When TaPd intermetallic (P4/nmm) (-2% [100] uniaxial strain) is calculated with PBEsol+DMFT, the largest lasting moment of a d shell in the paramagnet is 0.011 μB, the largest instantaneous moment of a d shell is 0.819 μB and the mass enhancement of the quasiparticles is 1.008.
When Sr₂Ca₂Sb₂S (I4/mmm) is calculated with PET-OMAD-S (machine-learned potential), the elastic constant C44 is 18.89 GPa, the Poisson's ratio (Hill average) is 0.234, the longitudinal speed of sound in a polycrystal is 4.320 km/s, the transverse speed of sound in a polycrystal is 2.545 km/s and the elastic Debye temperature is 264.8 K.
When the strontium copper oxide Sr₂Cu₃O₅ (Cmmm) is calculated with PET-OMat-S (machine-learned potential), the volume is 14 Å³/atom.
We ran r²SCAN+D3(BJ) on Hf₃Se₄Te₂ (C2/m) (under an applied pressure of 2 GPa) and found that its lattice constant a is 14.21 Å, its lattice constant b is 3.780 Å, its lattice constant c is 8.935 Å, its density is 7.945 g/cm³, its mean distance to the nearest neighbour is 2.693 Å and its shortest distance from Te to its first shell of neighbours is 2.849 Å.
When Fe2Pd6Au (Fmmm) (spins alternating (110) planes) is calculated with DFT-PBEsol, the density of states within about 0.4 eV of the Fermi level is 1.045 states/eV per atom, the largest spin moment on one atom is 3.208 μB and the energy relative to the ferromagnetic start is 88.80 meV per Fe atom.
We ran optB88-vdW on CrCu₂ intermetallic (I4/mmm) (remark: not the ground state; doubtful) and found that its density of states within about 0.2 eV of the Fermi level is 0.871 states/eV per atom and its mean Fermi velocity is 3.348 10⁵ m/s.
We ran B3LYP on Mg₂Ge₅ZnO₈ (P4mm) (under an applied pressure of 1.5 GPa) and found that its onset of strong absorption (10 per μm) is 4.190 eV, its reflectance at 589 nm is 15.56 %, its refractive index at 589 nm is 2.303, its extinction coefficient at 589 nm is 0.000, its refractive index at 193 nm is 2.493 and its extinction coefficient at 193 nm is 1.353.
When the lanthanum iron silicide LaFeSi₃ (I4mm) (-1.5% [110] uniaxial strain) is calculated with MACE-MPA-0 (machine-learned potential), the volume is 17 Å³/atom.
When the tungsten niobium selenide W₃NbSe₈ (P6̄m2) is calculated with rev-vdW-DF2, the energy of formation is -0.6 eV/atom.
We ran DFT (r2SCAN) on AgAlS₂ (silver thioaluminate) (R3m) and found that its volume is 18 Å³/atom. Measurements on AgAlS2 (P3m1) find a volume of 18.14 Å³/atom (diffraction).
When the silver scandium aluminum selenide AgSc₄AlSe₈ (P4̄2m) (-2.4% [100] uniaxial strain) is calculated with DD-r²SCANH, the computed smallest direct gap is 2.886 eV.
We ran DFT (r2SCAN) on the zirconium iridium silicide ZrIrSi (Pnma) and found that its volume is 16 Å³/atom.
We ran AM05+U on the rubidium potassium zinc sulfide RbKZnS (F4̄3m) and found that its bulk modulus is 17 GPa.
We ran r²SCAN+SOC on Ba2IrHgN (P4/mmm) and found that its energy of formation is -0.7 eV/atom.
When the yttrium aluminum chloride YAlCl₆ (C2) is calculated with PET-OMat-S+D3(BJ) (machine-learned potential), the volume is 26 Å³/atom.
We ran MACE-MPA-0 (machine-learned potential) on Pb₂ZrTiO₆ (lead zirconate titanate 50/50) (Pmm2) (remark: doubtful: it relaxed to a cell whose proportions differ from the given one's by over 8%) and found that its lowest optical phonon at the zone centre (negative if imaginary) is 37.41 cm⁻¹.
We ran MACE-MPA-0 (machine-learned potential) on the manganese cobalt ruthenium germanide Mn₃CoRuGe₃ (P6₃22) and found that its energy of formation is -0.2 eV/atom.
We ran DFT-PBEsol on Ba₃Tb₂O₅Cl₂ (I4/mmm) ((110) plane strained biaxially by +2.4%) and found that its strain normal to the (110) plane is -1.252 %.
We ran PBEsol+DMFT on GeTiSe₃ (R3̄) (under an applied pressure of 1.5 GPa) and found that its largest lasting moment of a d shell in the paramagnet is 0.410 μB, its largest instantaneous moment of a d shell is 1.554 μB and its mass enhancement of the quasiparticles is 1.439.
When InGa3BAs5 (R3m) (at 4 GPa) is calculated with DFT (r2SCAN), the density of states within about 0.2 eV of the Fermi level is 0.025 states/eV per atom.
We ran r²SCAN+D3(BJ) on Ag3TlGa2Se6 (I-4) (remark: doubtful: it includes the strain energy of another functional's geometry) and found that its energy of formation is -0.4 eV/atom.
When the yttrium gallium chloride YGaCl₆ (R3̄) is calculated with DFT-PBEsol, the hole mass (harmonic mean over directions) is 0.995 m_e, the shear modulus (Hill average) is 19.08 GPa, the Young's modulus (Hill average) is 46.45 GPa, the elastic constant C11 is 46.55 GPa and the elastic constant C12 is 6.78 GPa.
We ran DFT-PBEsol on ZnSiP2 (Pna21) and found that its volume is 19 Å³/atom.
We ran PET-OMAD-S (machine-learned potential) on AgCuHgPbS₄ (I4̄) and found that its volume is 23 Å³/atom.
When LiIrNiGa intermetallic (F4̄3m) is calculated with PET-OMat-S (machine-learned potential), the bulk modulus is 154 GPa.
When ZnMoO₄ (zinc molybdenum oxide) (Cmcm) is calculated with DFT (r2SCAN), the energy of formation is -2.0 eV/atom. Experimentally, ZnMoO4 (P-1) has a formation enthalpy of -1139.7 kJ/mol.
We ran r²SCAN+D3(BJ) on AlSBr (P2₁/m) and found that its computed band gap is 3.5 eV.
We ran DFT-PBEsol on Cr₇Al intermetallic (I4/mmm) and found that its energy of formation is 0.0 eV/atom.
We ran PET-OMat-S (machine-learned potential) on FePdNi6 (P-6m2) and found that its elastic constant C44 is 56.52 GPa, its Poisson's ratio (Hill average) is 0.323, its longitudinal speed of sound in a polycrystal is 5.477 km/s, its transverse speed of sound in a polycrystal is 2.804 km/s and its elastic Debye temperature is 413.7 K.
When Fe₅Co₂Ni intermetallic (I4/mmm) ((001) plane strained biaxially by -2%) is calculated with EAM (force field), the volume is 11 Å³/atom.
When La₂Co₂ZnCd intermetallic (P3̄m1) is calculated with DFT (r2SCAN) (remark: doubtful: a missing or small moment may come from starting with too little spin, or none), the energy of formation is 0.1 eV/atom.
When ZrPt₃Se₆Te₂ (P3m1) is calculated with SCAN, the density of states within about 0.4 eV of the Fermi level is 0.262 states/eV per atom.